DFT results

r2SCAN+U run on double perovskite MnCoSm2O6 finished: ΔHf = -2.84 eV per atom
r²SCAN run on D023 hafnium trialuminide finished: shear elastic modulus = 91 GPa, elastic modulus (E) = 216 GPa
optB88-vdW run on GaCa [Cmcm] finished: cell volume per atom = 25.4 Å³ per atom
HSE run on Lu2CdS4 [Fd-3m] finished: calculated minimum vertical gap between the valence and conduction bands = 2.15 eV, calculated electronic band gap Eg with SOC included = 2.10 eV [measured: band gap 2.5 eV (powder, 300 K, optical)]
Boltzmann equation in r2SCAN run on InSc3Na4Si8O24 [P2] finished: Wigner coherence term as a fraction of the total lattice thermal conductivity at room temperature (r2SCAN, Boltzmann transport) = 19.36 %, lattice thermal conductivity anisotropy ratio κ_max/κ_min at room temperature (BTE, r2SCAN) = 1.94, smallest principal value of the lattice thermal conductivity tensor at room temperature calculated with the r²SCAN functional = 2.97 W/(m·K), ⟨Γ/ω⟩ (phonon BTE, r2SCAN, 300 K) = 2.08 %, r2SCAN BTE lattice thermal conductivity at room temperature, averaged over x, y and z = 3.99 W/(m·K)
HSE run on CoAl2O4 (cobalt aluminate) [Fd-3m] finished: ΔHf = -2.74 eV per atom [measured: formation enthalpy -1948.9 kJ/mol (298 K)]
r²SCAN run on ZnSc2N [Cmcm] finished: ΔHf = -1.23 eV per atom
r²SCAN run on AuPd2Zr2 [Cmcm] finished: shear elastic modulus = 50 GPa, elastic modulus (E) = 134 GPa
PBE0 run on Zr2Lu2O7 [C2/m] finished: cell volume per atom = 15.8 Å³ per atom
r2SCAN+DMFT at 600 K with a fixed double counting run on ThMnSi2 [Cmcm] finished: sensitivity of the electrical resistivity to a factor-of-ten decrease in the assumed scattering rate = 16 %, S²σ (paramagnetic, DMFT, T = 600 K) = 0.5 μW/(cm K²), electronic thermal conductivity κe in the paramagnetic state at 600 K from DMFT = 11.5 W/(m·K)
rev-vdW-DF2 run on Cu3Ba3Si2 [R-3m] finished: magnetic moment = 0.00 μB/atom
r²SCAN run on InMgF5(010) surface [C2/c] finished: specific surface energy = 0.48 J m-2